DFT results

Task: estimate the HSE06@PBE result for a sheet of MoS2 (+1.2% biaxial strain in its plane).
Answer: ionization energy 6.0 eV

Q: What does GGA-PBE give for ordered Hf0.5Ti0.5N in P4/mmm (under uniaxial strain of +0.8% in the [110] direction) (remark: without LO-TO splitting)?
A: The highest zone-center phonon frequency is 549 cm-1.

Task: estimate the PBE+U result for YTiO3 in Pm-3m.
Answer: volume 12 Å³/atom
In experiments on YTiO3 (Pnma), the volume is 11.47 Å³/atom (127 K, diffraction).

Q: What does GGA-PBEsol give for an atomically thin sheet of NbSnSe4?
A: The work function is 5.4 eV.

Task: estimate the PET-OMAD-S (machine-learned potential) result for PbSi3C4 in Amm2 (Pm atomic arrangement).
Answer: volume 12 Å³/atom

Q: What does LDA give for InCuO in Cmme?
A: The volume is 16 Å³/atom.

Task: estimate the MACE-MPA-0 (machine-learned potential) result for PdNiGe in P4/nmm.
Answer: volume 14 Å³/atom

Q: What does GGA-PBEsol give for CoNi4Si10 in Immm (+1.2% equibiaxial strain in (001))?
A: The density of states within about 0.4 eV of the Fermi level is 0.232 states/eV per atom, the energy relative to the unstrained cell is 3.291 meV/atom and the mean in-plane stress, positive in tension is 3.349 GPa.

Q: What does r²SCAN give for 2H-silver nickel oxide in P63/mmc?
A: The density of states within about 0.2 eV of the Fermi level is 0.408 states/eV per atom, the spin polarisation near the Fermi level is 100 % and the largest spin moment on one atom is 0.960 μB.
When AgNiO2 (2H hexagonal, charge-ordered sqrt3 x sqrt3 cell, P6322) is measured, the ordered moment is 1.522 μB (for Ni, 4 K, neutron powder diffraction).

Q: What does GGA-PBE give for Co3NiSi8 in Pmmm (under uniaxial strain of +3% in the [100] direction)?
A: The lattice constant a is 3.907 Å, the lattice constant b is 5.274 Å, the lattice constant c is 7.605 Å, the density is 4.877 g/cm³, the mean distance to the nearest neighbour is 2.313 Å and the shortest distance from Ni to its first shell of neighbours is 2.354 Å.

Q: What does GGA-PBEsol give for WSiC2 in P63mc (remark: doubtful: it includes the strain energy of another functional's geometry)?
A: The formation energy is 0.3 eV/atom.

Task: estimate the r²SCAN result for Nb2Ti3N5 in I4/mmm (at the lattice parameters of Hf2Ti3N5).
Answer: density of states within about 0.2 eV of the Fermi level 0.450 states/eV per atom